Crystal & Symmetry & Case & Theory & Remark & Result & lab value \\
\hline
Pd3Rb2Se4 & Fddd, orthorhombic & ε_biax = +1.5% in the (001) plane, all other strains zero & MACE-MPA-0+D3(BJ) (machine-learned potential) & - & E_strain 2.607 meV/atom; mean in-plane stress (negative in compression) 1.027 GPa & - \\
Cd3Mg2STe4 & Cm, monoclinic & -1.6% uniaxial deformation along [010] & PBE & - & a-axis lattice constant 15.08 Å; lattice constant b 4.466 Å; unit cell dimension c 11.17 Å; ρ_calc 4.700 g/cm³; avg. NN distance rNN 2.713 Å; shortest Cd nearest-neighbour distance 2.602 Å & - \\
Cd4SSeTe2 & Pm & at 2 GPa & HSE06@PBE & - & calculated VBM–CBM gap 0.83 eV & - \\
B2 AlPt & Pm-3m, cubic & (001)-plane biaxial strain: +0.75% & PBE & - & DOS near EF (about ±0.2 eV) 0.343 states/eV per atom; E_strain 0.963 meV/atom; mean in-plane stress (negative in compression) 0.822 GPa & - \\
wurtzite SZn & - & +1% uniaxial deformation along [0001] & PBE & - & a-axis lattice constant 3.838 Å; unit cell dimension c 6.370 Å; ρ_calc 3.983 g/cm³; avg. NN distance rNN 2.360 Å; shortest Zn nearest-neighbour distance 2.360 Å; distance from Zn to its farthest first-shell neighbor 2.373 Å & unstrained SZn (wurtzite 2H, P63mc): density 4.089 g/cm³ (X-ray density); unstrained SZn (wurtzite, P63mc): a = 3.82, c = 6.25 Å \\
Ag2BaS2 & P-3m1, trigonal & - & SevenNet-0 (machine-learned potential) & - & formation energy per atom -0.90 eV per atom & - \\
CdS & P63mc & on the lattice of CdSe & PBE+D3 & - & calculated VBM–CBM gap 0.96 eV & unstrained CdS (P63mc): band gap 2.5 eV \\
NiTi2 & Fm-3m, cubic & - & PBEsol & - & ρ_calc 5.345 g/cm³; avg. NN distance rNN 2.498 Å; a-axis lattice constant 5.768 Å; average distance from the Ti site to its 4 nearest neighbors 2.498 Å & - \\
BaF6GaLi & P-31c, trigonal & +0.5% uniaxial deformation along [0001] & HSE06@PBE & - & calculated VBM–CBM gap 8.34 eV & - \\
Al6CuPt2 & I4/mmm, tetragonal & ε_biax = +1.5% in the (001) plane, all other strains zero & MACE-MPA-0 (machine-learned potential) & - & E_strain 5.354 meV/atom; mean in-plane stress (negative in compression) 3.255 GPa & - \\
AlAuGa & F-43m, cubic & - & PBEsol & - & lowest optical phonon frequency at Γ (imaginary shown as negative) 159.3 cm-1 & - \\
GaP & - & P = 4 GPa & PBE & - & a-axis lattice constant 5.417 Å; ρ_calc 4.207 g/cm³; avg. NN distance rNN 2.346 Å & GaP (cubic -43m, F-43m) at ambient pressure: density 4130 kg/m³; GaP (zincblende, F-43m) at ambient pressure: a = 5.45 Å (table headed low temperature) \\
Y6InGaN8 & C2/m & +1.6% uniaxial strain along [010] & MACE-MPA-0 (machine-learned potential) & - & E_strain 1.872 meV/atom; tension-positive uniaxial stress 2.651 GPa & - \\
K2NbO6Ta & R3m, rhombohedral & - & rev-vdW-DF2 & doubtful & hole effective mass mh* harmonically averaged over directions 1.537 m₀ & - \\
Os & P63/mmc, hexagonal & (11-20)-plane biaxial strain: +1% & SevenNet-l3i5 (machine-learned potential) & without LO-TO splitting & highest-frequency Γ mode without LO–TO splitting 185 cm-1 & - \\
LiN3Si2 & Cmc21, orthorhombic & - & PBE+D3(BJ) & - & calculated direct band gap 5.618 eV & - \\
AlN4ScY2 & P-42m, tetragonal & - & PBE & - & lowest optical phonon frequency at Γ (imaginary shown as negative) 135.2 cm-1 & - \\
Mg2SSe & P3m1, trigonal & P = 1 GPa & PBE & - & lowest optical phonon frequency at Γ (imaginary shown as negative) 72.02 cm-1; average electronic part of the relative permittivity 4.340 & - \\
CrGe3La & P63/mmc, hexagonal & (11-20)-plane biaxial strain: -1.5% & PBE & - & volume per atom 18.8 A^3/atom & unstrained CrGe3La (P63/mmc): volume 19.20 Å³/atom (295 K, diffraction) \\
antiperovskite AlCLa3 & - & - & PBE & - & VRH Poisson's ratio 0.239; isotropic aggregate VP 4.443 km/s; transverse elastic wave velocity in the polycrystal 2.603 km/s; Debye temperature ΘD from the average sound velocity 280.8 K & - \\
CaPbSe2 & P4/mmm & - & PBE & without LO-TO splitting & highest-frequency Γ mode without LO–TO splitting 147 cm-1 & - \\
ScGe2SbTe5 & P3m1 & +1.5% biaxial strain in the (0001) plane & rev-vdW-DF2 & - & electron band mass 0.25 m₀ & - \\
AlCu2InO4 & P-3m1, trigonal & - & GW (G₀W₀@PBEsol) & - & calculated VBM–CBM gap 1.79 eV & - \\
AsGa3P2 & Imm2, orthorhombic & - & r²SCAN+D3(BJ) & - & hole effective mass mh* harmonically averaged over directions 0.227 m₀ & - \\